LiCu3I4 (lithium copper iodide) in P-43m, Br atom occupying an I lattice site (BrI), site fraction 1/16
functional: DFT (PBEsol)
lattice constant a: 6.000 Å
mean distance between the dopant and its 4 nearest neighbours: 2.484 Å
per-atom volume change ΔV/V0: -1.286 %

MAX-phase Ti2CGe
functional: r2SCAN meta-GGA
lattice constant a: 3.088 Å
unit-cell edge length c: 12.91 Å
experimental value: a = 3.079, c = 12.93 Å (H-phase, X-ray diffraction)

ordered W0.5Mo0.5S2 in R3m
functional: PBE+D3(BJ)
lattice constant a: 3.154 Å
unit-cell edge length c: 36.05 Å

TaNbO5 (tantalum niobium oxide) in Pm
functional: DFT (PBEsol)
lattice constant a: 3.839 Å
unit-cell edge length b: 3.851 Å
unit-cell edge length c: 6.775 Å

Zn2SO in P4/mmm
functional: DFT (PBEsol)
lattice constant a: 3.350 Å
unit-cell edge length c: 4.585 Å
mass per unit volume: 5.770 g cm⁻³
average nearest-neighbor distance: 2.292 Å
smallest interatomic separation: 2.292 Å

BiSbTe3 in P3m1, As substituting for Te (site 6 of 9), 11.1% As
functional: r2SCAN+D3(BJ)
lattice constant a: 4.272 Å
unit-cell edge length c: 30.37 Å
mean distance between the dopant and its 6 nearest neighbours: 3.004 Å
per-atom volume change ΔV/V0: -5.302 %

AgCrSeTe in R3m
functional: DFT (PBEsol)
lattice constant a: 4.308 Å
unit-cell edge length c: 19.57 Å
mass per unit volume: 5.805 g cm⁻³
average nearest-neighbor distance: 2.450 Å
smallest interatomic separation: 2.309 Å

InGaO3 (indium gallium oxide) in R32, Al atom occupying a Ga lattice site (AlGa), site fraction 1/8
functional: DFT (PBEsol)
lattice constant a: 5.271 Å
unit-cell edge length c: 13.88 Å
mean distance between the dopant and its 6 nearest neighbours: 1.962 Å
per-atom volume change ΔV/V0: -0.709 %

Hf3ZrSe4Te4 in Cm
functional: PBE+D3(BJ)
lattice constant a: 26.44 Å
unit-cell edge length b: 3.789 Å
unit-cell edge length c: 6.576 Å
mass per unit volume: 7.555 g cm⁻³
average nearest-neighbor distance: 2.734 Å
cell angle beta (conventional cell): 104.2 deg

InGaAl2O6 (indium gallium aluminum oxide) in R3, Sn atom occupying a Ga lattice site (SnGa), site fraction 1/4
functional: DFT (PBE)
lattice constant a: 5.094 Å
unit-cell edge length c: 13.93 Å
mean distance between the dopant and its 6 nearest neighbours: 2.197 Å
per-atom volume change ΔV/V0: 3.025 %

defect chalcopyrite ZnIn2Se4, Cd atom occupying an In lattice site (CdIn) (site 2 of 2), -1% biaxial strain in the (001) plane, 1/10 doping
functional: DFT (PBEsol)
lattice constant a: 5.619 Å
unit-cell edge length c: 11.57 Å
mean distance between the dopant and its 4 nearest neighbours: 2.631 Å
per-atom volume change ΔV/V0: -0.458 %

InGaPAs in Pmm2
functional: DFT (PBE)
lattice constant a: 4.109 Å
unit-cell edge length b: 4.136 Å
unit-cell edge length c: 5.885 Å

Ta2NbN3 (tantalum niobium nitride) in P3, Hf atom occupying a Nb lattice site (HfNb) (3-fold site), site fraction 1/6
functional: DFT (PBEsol)
lattice constant a: 5.190 Å
unit-cell edge length c: 5.800 Å
mean distance between the dopant and its 3 nearest neighbours: 2.082 Å
per-atom volume change ΔV/V0: 0.346 %

Ta2WMoC4 in C2
functional: r2SCAN meta-GGA
lattice constant a: 5.705 Å
unit-cell edge length b: 10.32 Å
unit-cell edge length c: 2.970 Å

AcN (actinium nitride) in P63mc, Si atom occupying a N lattice site (SiN), x_Si = 8.33%
functional: r2SCAN meta-GGA
lattice constant a: 4.326 Å
unit-cell edge length c: 6.395 Å
mean distance between the dopant and its 4 nearest neighbours: 3.014 Å
per-atom volume change ΔV/V0: 3.853 %

β-GaSe in P63/mmc
functional: PBE+D3(BJ)
lattice constant a: 3.770 Å
unit-cell edge length c: 15.94 Å
mass per unit volume: 5.034 g cm⁻³
average nearest-neighbor distance: 2.460 Å
mean interlayer spacing ⟨d⟩: 7.970 Å
experimental value: a = 3.759, c = 16.04 Å (β), density 5.03 g/cm³ (hexagonal)

ordered Zr0.4Ti0.6N in I4/mmm, C atom occupying a N lattice site (CN) (next to 1 Ti and 5 Zr), x_C = 20%
functional: r2SCAN meta-GGA
lattice constant a: 3.145 Å
unit-cell edge length c: 21.96 Å
mean distance between the dopant and its 6 nearest neighbours: 2.245 Å
per-atom volume change ΔV/V0: 1.721 %

In3Ga2AlN6 (indium gallium aluminum nitride) in Cm
functional: DFT (PBE)
lattice constant a: 12.42 Å
unit-cell edge length b: 3.366 Å
unit-cell edge length c: 8.069 Å

ordered Sn0.4Si0.6 in C2/m, In atom occupying a Sn lattice site (InSn) (next to 3 Si and 1 Sn), x_In = 12.5%
functional: r2SCAN meta-GGA
lattice constant a: 21.46 Å
unit-cell edge length b: 4.129 Å
unit-cell edge length c: 5.935 Å
mean distance between the dopant and its 4 nearest neighbours: 2.641 Å
per-atom volume change ΔV/V0: -0.103 %

ordered Hf0.25Ti0.75Si in Pm, Ge atom occupying a Si lattice site (GeSi) (site 4 of 4), x_Ge = 25%
functional: DFT (PBE)
lattice constant a: 5.118 Å
unit-cell edge length b: 3.707 Å
unit-cell edge length c: 6.699 Å
mean distance between the dopant and its 9 nearest neighbours: 2.663 Å
per-atom volume change ΔV/V0: 2.025 %

ordered Al1.5Ga0.5O3 in Cm
functional: DFT (PBEsol)
lattice constant a: 11.96 Å
unit-cell edge length b: 2.958 Å
unit-cell edge length c: 5.678 Å

AlGa2N3 (aluminum gallium nitride) in P-3m1
functional: DFT (PBE)
lattice constant a: 2.974 Å
unit-cell edge length c: 7.292 Å
mass per unit volume: 6.197 g cm⁻³
average nearest-neighbor distance: 2.091 Å
smallest interatomic separation: 2.064 Å

GeS in R3m, Sb atom occupying a S lattice site (SbS), doped with 6.25% antimony and biaxially strained by -3% in the (0001) plane
functional: DFT (PBE)
lattice constant a: 3.684 Å
mean distance between the dopant and its 3 nearest neighbours: 2.731 Å
per-atom volume change ΔV/V0: 7.171 %

Ge2Si in Pm, As substituting for Ge (site 7 of 8), 1 in 16
functional: r2SCAN meta-GGA
lattice constant a: 5.559 Å
unit-cell edge length b: 3.989 Å
unit-cell edge length c: 11.81 Å
mean distance between the dopant and its 4 nearest neighbours: 2.463 Å
per-atom volume change ΔV/V0: 0.330 %

rock-salt ZrC in Fm-3m
functional: DFT (PBEsol)
lattice constant a: 4.671 Å
mass per unit volume: 6.728 g cm⁻³
average nearest-neighbor distance: 2.336 Å
mean interatomic distance between carbon and its 6 nearest neighbouring atoms: 2.336 Å
experimental value: a = 4.695 Å (NaCl (B1) type), density 6.7 g/cm³ (fcc)

Al6PAs2Sb3 in P3m1
functional: DFT (PBEsol)
lattice constant a: 4.158 Å
unit-cell edge length c: 20.42 Å

NbVN2 in P3m1
functional: DFT (PBEsol)
lattice constant a: 3.069 Å
unit-cell edge length c: 5.690 Å
mass per unit volume: 6.147 g cm⁻³
average nearest-neighbor distance: 1.892 Å
smallest interatomic separation: 1.822 Å

Ta2NbCN2 in P1, Hf substituting for Nb, 1 in 6
functional: DFT (PBE)
lattice constant a: 2.945 Å
unit-cell edge length b: 5.225 Å
unit-cell edge length c: 5.311 Å
mean distance between the dopant and its 6 nearest neighbours: 2.235 Å
per-atom volume change ΔV/V0: 0.692 %

Ga2InAsSb2 in P3m1
functional: DFT (PBEsol)
lattice constant a: 4.315 Å
unit-cell edge length c: 10.63 Å

In2GaN3 in P3m1, Cd substituting for In (site 1 of 4), 25% Cd
functional: DFT (PBE)
lattice constant a: 3.440 Å
unit-cell edge length c: 17.22 Å
mean distance between the dopant and its 4 nearest neighbours: 2.222 Å
per-atom volume change ΔV/V0: 0.373 %

SrIn2P2 (strontium indium phosphide) in P63/mmc
functional: DFT (PBE)
lattice constant a: 4.144 Å
unit-cell edge length c: 18.02 Å
experimental value: a = 4.095, c = 17.812 Å (hexagonal layered, single crystal, quoted from earlier crystal growth work)

HfTi2VO8 (hafnium titanium vanadium oxide) in Cmm2, Cr atom occupying a Ti lattice site (Cr_{Ti}) (site 2 of 2), site fraction 1/4
functional: r2SCAN meta-GGA
lattice constant a: 6.431 Å
unit-cell edge length b: 6.683 Å
unit-cell edge length c: 6.079 Å
mean distance between the dopant and its 6 nearest neighbours: 1.981 Å
per-atom volume change ΔV/V0: 0.865 %